Calculated properties

At the r²SCAN level, the lanthanum ruthenium copper carbide La₂RuCuC (space group P4/mmm, #123) shows a ρ × λ parallel to the c axis of 10.99 10⁻¹⁶ Ω m².

According to GGA-PBEsol, LaSbO₄ (lanthanum orthoantimonate) (space group C2/c, #15) (remark: doubtful) has a directionally averaged hole effective mass (harmonic mean) of 1.858 m_e.

At the HSE level, Ga₅N₂As₃ (space group I4̄m2, #119) shows a ΔEf of -0.23 eV atom⁻¹.

At the PET-MAD-S 1.6 (machine-learned potential) level, Rh7Ga (space group Fm-3m) (remark: without LO-TO splitting) shows a highest optical phonon frequency at Γ of 271 cm^-1.

At the HSE level, GaAl4N5 (space group I4/m) shows a cell volume per atom of 8.4 A^3/atom.

At the r²SCAN level, intermetallic TaNi₅ (space group Cmmm, #65) (constrained to the VNi₅ lattice) shows a near-Fermi-level density of states (DOS, window half-width ≈ 0.2 eV) of 0.729 states/eV per atom.

According to SOGGA11, intermetallic Y₃Zn₂CdIn₆ (space group C2/m, #12) (+1% axial strain in the [010] direction) has a cell volume per atom of 24.6 A^3/atom.

At the MS2 level, the cesium rhodium sulfide CsRhS₂ (space group R3̄m, #166) shows a computed VBM–CBM gap of 1.53 eV.

At the r²SCAN level, the hafnium lead silicide Hf₁₀PbSi (space group C2/m, #12) (constrained to the Ti₁₀PbSi lattice) (remark: without LO-TO splitting) shows a highest optical phonon frequency at Γ of 343 cm^-1.

At the GGA-PBEsol level, the titanium chromium carbide Ti₄CrC₄ (space group I4/m, #87) (remark: without LO-TO splitting) shows a highest optical phonon frequency at Γ of 723 cm^-1.

According to r²SCAN, the potassium lanthanum mercury bromide KLaHgBr₆ (space group P312, #149) (at 1 GPa) has a cell volume per atom of 35.5 A^3/atom.

At the PET-MAD-S 1.6+D3(BJ) (machine-learned potential) level, HgB₂C₈N₈ (space group P3̄m1, #164) ((0001) biaxial strain, ε = +1.5%) shows a strain energy of 0.803 meV atom⁻¹ and a mean in-plane stress (negative in compression) of 0.528 GPa.

At the r2SCAN+rVV10 level, Hf₃BN₂ (space group Immm, #71) shows a computed VBM–CBM gap of 0.00 eV.

According to optB88-vdW, Ag3O (space group P-31m) has a cell volume per atom of 15.8 A^3/atom. Experimentally, Ag3O (P-31m) has a volume of 15.16 Å³/atom (diffraction).

At the PET-OMAD-S+D3(BJ) (machine-learned potential) level, Li₂CuPS₄ (space group I4̄, #82) shows a C44 of 29.31 GPa, a maximum zone-centre phonon frequency ω_max of the modelled cell of 521.1 cm^-1, a Hill-averaged Poisson ratio of 0.351, a longitudinal wave speed cL in a polycrystal of 5.203 km s⁻¹, a transverse acoustic velocity vT in polycrystalline form of 2.494 km s⁻¹ and a θD^el of 322.1 K.

According to GGA-PBEsol, the cesium yttrium scandium sulfide Cs₂YScS₄ (space group P3̄m1, #164) has a ΔEf of -1.84 eV atom⁻¹.

According to HSE, intermetallic BaAu₂InSn (space group I4̄m2, #119) has a lowest q = 0 optical phonon frequency ν_opt (minus sign if imaginary) of 50.19 cm^-1.

According to AM05, K₅AgO₂Te (space group P4/mmm, #123) has a directionally averaged hole effective mass (harmonic mean) of 1.934 m_e.

According to GGA-PBEsol, TiCuAl4 (space group I4/mmm) has a cell volume per atom of 18.2 A^3/atom.

At the GGA-PBEsol level, In₄Ga₃P₂As₅ (space group R3m, #160) shows a computed VBM–CBM gap of 0.00 eV.

At the HISS+SOC level, Ba₂LuPO₆ (space group Fm3̄m, #225) ((001) biaxial strain, ε = +1.6%) shows a computed Eg^dir of 6.961 eV, a strain energy of 6.527 meV atom⁻¹ and a mean in-plane stress (negative in compression) of 5.125 GPa.

According to LDA, the lead tin sulfide Pb₃SnS₄ (space group R3̄m, #166) (remark: doubtful: the gap is so narrow that the bands may be crossed or inverted) has a computed Eg^dir of 0.053 eV.

At the MACE-MPA-0 (machine-learned potential) level, K3Ag3P2 (space group R-3m) shows a lowest q = 0 optical phonon frequency ν_opt (minus sign if imaginary) of 49.56 cm^-1.

According to HSE, TaTiVN3 (space group P3) (remark: doubtful: it includes the strain energy of another functional's geometry) has a ΔEf of -1.27 eV atom⁻¹.